DFT results

compound, space group, case, measured, functional, remark, result
cooperite (PtS), -, -, -, r2SCAN meta-GGA, without LO-TO splitting, ω_max(Γ) 473 cm⁻¹
NiPd, P-6m2, -, -, PET-OMat-S (machine-learned potential), -, Hill-averaged shear modulus GH 55.04 GPa; Hill Young's modulus EH 149.7 GPa; elastic modulus C11 258.7 GPa; elastic modulus C12 142.6 GPa; elastic modulus C13 130.2 GPa; elastic modulus C33 286.3 GPa
AgAl9CuIr, P4mm, +1.5% (001) biaxial strain, -, DFT (PBEsol), -, calculated E_gap 0.00 eV
Pb2ZrSnSe6, Cm, -, -, DFT (PBE), -, calculated lowest direct band-gap energy E_dir 0.953 eV
tausonite (O3SrTi), -, -, "highest zone-centre phonon = 544 cm⁻¹ (cubic perovskite, single crystal, 300 K, infrared ellipsometry)", rigid-ion Morse (force field), without LO-TO splitting, ω_max(Γ) 689 cm⁻¹
alpha-CsI3Pb, Pm-3m, 0.5 GPa, "CsI3Pb (Pnma) at ambient pressure: volume = 47.46 Å³/atom (295 K, diffraction)", DFT-LDA, -, V/N 45.9 Å^3/atom
Ruddlesden-Popper O4Sr2Ti, -, +1.5% (100) biaxial strain, -, B3LYP, -, calculated lowest direct band-gap energy E_dir 3.948 eV
ordered Hg0.5Zn0.5S, P3m1, -, -, DFT-LDA, -, Debye temperature from elastic wave velocities 231.7 K
GeSe, -, sheet, -, vdW-DF-C09, -, conduction band minimum below the vacuum level 3.46 eV
C2SiZr, P3m1, +1% (0001) biaxial strain, -, DFT (PBEsol), without LO-TO splitting, ω_max(Γ) 842 cm⁻¹
MoS3SeV, P3m1, -, -, PBE+D3(BJ), -, density of states within about 0.2 eV of the Fermi energy 0.353 states/eV per atom; spin polarization near the Fermi level -43.60 %; maximum local spin moment 0.681 Bohr magnetons
ordered NiGe0.5Si0.5, Pmn21, -, -, SCAN, doubtful: it includes the strain energy of another functional's geometry, enthalpy of formation -0.43 eV per atom